First-principles data

Task: estimate the PBEsol result for B substituting for Si (site 1 of 5) in CSi5 (space group P-6m2) (10% B).
Answer: density of electronic states g(E) within roughly 0.4 eV on either side of the Fermi level 0.183 states/eV per atom

Task: estimate the PBE result for Cd substituting for Au (next to 5 In and 3 Sn) in Au2In3Sn (space group R-3m) (8.33% Cd).
Answer: density of electronic states g(E) within roughly 0.4 eV on either side of the Fermi level 0.340 states/eV per atom

Task: estimate the vdW-DF-C09 result for Br substituting for S (site 3 of 5) in Ta2Mo2S5Te3 (space group Cm) (1 in 10) (remark: doubtful).
Answer: density of electronic states g(E) within roughly 0.4 eV on either side of the Fermi level 0.368 states/eV per atom

Q: What does PBE give for a Ga-for-Si substitution (Ga_{Si}) in Pt4GeSi (space group C2/m) (1 in 4)?
A: The density of electronic states g(E) within roughly 0.4 eV on either side of the Fermi level is 0.291 states/eV per atom.

Task: estimate the PBE result for a Ga-for-Si substitution (Ga_{Si}) (8-fold site) in PdPt3Ge2Si2 (space group Pm) (1 in 8).
Answer: density of electronic states g(E) within roughly 0.4 eV on either side of the Fermi level 0.254 states/eV per atom

Q: What does r²SCAN+D3(BJ) give for a Sb-for-Se substitution (Sb_{Se}) (site 5 of 5) in Pt3SSe5 (space group Cm) (1 in 15) (remark: doubtful: the average over energy may be far from the value at the Fermi level itself, and can even change the other way)?
A: The density of electronic states g(E) within roughly 0.4 eV on either side of the Fermi level is 0.198 states/eV per atom.

Q: What does r2SCAN give for Sn4SiGe3 (space group Pm)?
A: The density of electronic states g(E) within roughly 0.4 eV on either side of the Fermi level is 0.027 states/eV per atom.

Task: estimate the optB88-vdW result for an As-for-Te substitution (As_{Te}) in Pt2S2SeTe (space group Pm) (1 in 4).
Answer: density of electronic states g(E) within roughly 0.4 eV on either side of the Fermi level 0.245 states/eV per atom

Q: What does PBEsol give for Zn substituting for Al in Li3Al2 (space group R-3m) (12.5% Zn)?
A: The density of electronic states g(E) within roughly 0.4 eV on either side of the Fermi level is 0.227 states/eV per atom.

Task: estimate the r²SCAN+rVV10 result for AlTaTi2C2 (space group P6_3/mmc).
Answer: density of electronic states g(E) within roughly 0.4 eV on either side of the Fermi level 0.329 states/eV per atom

Q: What does r2SCAN give for an In-for-Si substitution (In_{Si}) (next to 1 Co and 3 Ni) in NiCo2Si6 (space group P-3m1) (1 in 24)?
A: The density of electronic states g(E) within roughly 0.4 eV on either side of the Fermi level is 0.237 states/eV per atom.

Q: What does optB88-vdW give for MoW2N3 (space group P31c)?
A: The density of electronic states g(E) within roughly 0.4 eV on either side of the Fermi level is 0.558 states/eV per atom.

Q: What does PBEsol give for a vanadium-for-Ti substitution (site 3 of 4) in Al2NbTi4C3 (space group R3m) (6.25% V)?
A: The density of electronic states g(E) within roughly 0.4 eV on either side of the Fermi level is 0.346 states/eV per atom.

Q: What does r2SCAN give for a neutral Pt vacancy (V_{Pt}) in C1b PtMnSb (24-atom cell)?
A: The density of electronic states g(E) within roughly 0.4 eV on either side of the Fermi level is 0.336 states/eV per atom, the degree of spin polarisation around EF is 42.20 %, the cell spin magnetic moment is 33.21 μB and the largest local spin magnetic moment μ_spin is 4.170 μB.

Task: estimate the PBE result for a Hf-for-Zr substitution (Hf_{Zr}) (next to 2 Ni, 7 Si and 4 Zr) in NiCoZr2Si4 (space group Pm) (25% Hf).
Answer: density of electronic states g(E) within roughly 0.4 eV on either side of the Fermi level 0.397 states/eV per atom

Q: What does PBEsol give for V6SnSi (space group Pm-3) (remark: doubtful)?
A: The density of electronic states g(E) within roughly 0.4 eV on either side of the Fermi level is 1.105 states/eV per atom.

Q: What does PBE+D3(BJ) give for a vanadium-for-Ta substitution in WTaS4 (space group P-6m2) (1 in 4)?
A: The density of electronic states g(E) within roughly 0.4 eV on either side of the Fermi level is 0.310 states/eV per atom, the degree of spin polarisation around EF is -7.52 %, the cell spin magnetic moment is 1.644 μB and the largest local spin magnetic moment μ_spin is 0.869 μB.

Q: What does r2SCAN give for a Mo-for-Ti substitution (Mo_{Ti}) in AlTaTiC (space group P-3m1) (1 in 8)?
A: The density of electronic states g(E) within roughly 0.4 eV on either side of the Fermi level is 0.339 states/eV per atom.

Q: What does PBE give for a Sb-for-Al substitution (Sb_{Al}) in AlLa3C (space group Pm-3m) (1 in 8)?
A: The density of electronic states g(E) within roughly 0.4 eV on either side of the Fermi level is 0.718 states/eV per atom.

Task: estimate the PBEsol result for an Au-for-Mg substitution (Au_{Mg}) (14-fold site) in Sn3Mg5K2 (space group I4/mmm) (10% Au).
Answer: density of electronic states g(E) within roughly 0.4 eV on either side of the Fermi level 0.399 states/eV per atom

Task: estimate the r2SCAN result for a vanadium-for-Hf substitution in hexagonal HfB2 (1 in 8).
Answer: density of electronic states g(E) within roughly 0.4 eV on either side of the Fermi level 0.162 states/eV per atom

Q: What does PBEsol give for a P-for-N substitution (P_{N}) (site 3 of 3) in Ti3Zr2N5 (space group R-3m) (6.67% P)?
A: The density of electronic states g(E) within roughly 0.4 eV on either side of the Fermi level is 0.388 states/eV per atom.

Q: What does r²SCAN+D3(BJ) give for Pt2SeSTe2 (space group P3m1) (remark: doubtful)?
A: The density of electronic states g(E) within roughly 0.4 eV on either side of the Fermi level is 0.338 states/eV per atom.

Task: estimate the PBEsol result for a neutral Pt vacancy (next to 2 Ge and 4 Si) in Pt2GeSi (space group Pmma) (32-atom cell).
Answer: density of electronic states g(E) within roughly 0.4 eV on either side of the Fermi level 0.231 states/eV per atom

Task: estimate the LDA result for a Se-for-Bi substitution (Se_{Bi}) (next to 3 Ga and 1 In) in Bi2GaIn (space group R3m) (7.14% Se).
Answer: density of electronic states g(E) within roughly 0.4 eV on either side of the Fermi level 0.168 states/eV per atom

Q: What does r2SCAN give for a Co-for-Cr substitution (Co_{Cr}) in Cr2FeS4 (space group I4_1/amd) (1 in 8)?
A: The density of electronic states g(E) within roughly 0.4 eV on either side of the Fermi level is 0.340 states/eV per atom, the degree of spin polarisation around EF is 93.98 %, the cell spin magnetic moment is 5.002 μB and the largest local spin magnetic moment μ_spin is 3.089 μB.

Task: estimate the PBE result for Co substituting for Ni (site 1 of 2) in TiPtNi2Si4 (space group Pm) (1 in 8).
Answer: density of electronic states g(E) within roughly 0.4 eV on either side of the Fermi level 0.570 states/eV per atom

Task: estimate the r2SCAN result for a N-for-C substitution (N_{C}) in Si4GeC3 (space group P-43m) (8.33% N).
Answer: density of electronic states g(E) within roughly 0.4 eV on either side of the Fermi level 0.048 states/eV per atom

Task: estimate the PBE+D3(BJ) result for an As-for-Te substitution (As_{Te}) (next to 1 Bi and 2 Sb) in BiSbTe3 (space group Cm) (8.33% As).
Answer: density of electronic states g(E) within roughly 0.4 eV on either side of the Fermi level 0.245 states/eV per atom

Task: estimate the PBEsol result for a neutral W vacancy (V_{W}) in W2Zr (space group Fd-3m) (24-atom cell).
Answer: density of electronic states g(E) within roughly 0.4 eV on either side of the Fermi level 0.746 states/eV per atom

In the lab, Al (Fm-3m) shows a plasma energy of 14.76 eV (Drude fit to measurements, epsilon infinity taken as 1) and a product of resistivity and mean free path of 7.6 10⁻¹⁶ Ω m² (single crystal, by Fuchs' model, residual resistivity against thickness).
Task: estimate the PBE result for Al.
Answer: density of electronic states g(E) within roughly 0.4 eV on either side of the Fermi level 0.406 states/eV per atom, directionally averaged bare plasma frequency 12.45 eV and ⟨ρλ⟩ (orientational average) 5.019 10⁻¹⁶ Ω m²

Task: estimate the AM05 result for a Bi-for-Nb substitution (Bi_{Nb}) (next to 2 C and 4 N) in Nb2Hf2CN3 (space group Pm) (1 in 8).
Answer: density of electronic states g(E) within roughly 0.4 eV on either side of the Fermi level 0.260 states/eV per atom